Simulation summary

When Ca4ZnO5 (I4) (+1% biaxial strain in the (001) plane) is calculated with MACE-MPA-0 (machine-learned potential), the average volume per atom is 14 Å3/atom.

When the Pu-Zn compound PuZn2 (Fd-3m) is calculated with r2SCAN, the average volume per atom is 19 Å3/atom. When PuZn2 (Fd-3m) is measured, the volume is 19.47 Å³/atom (diffraction).

We ran r2SCAN on cadmium aluminum oxide (CdAl2O4) (Imma) (+1.5% biaxial strain parallel to (001)) and found that its average volume per atom is 11 Å3/atom.

We ran PBEsol on Y2Pd3ZnSi4 (P-4m2) (+2% biaxial strain in the (001) plane) and found that its average volume per atom is 17 Å3/atom.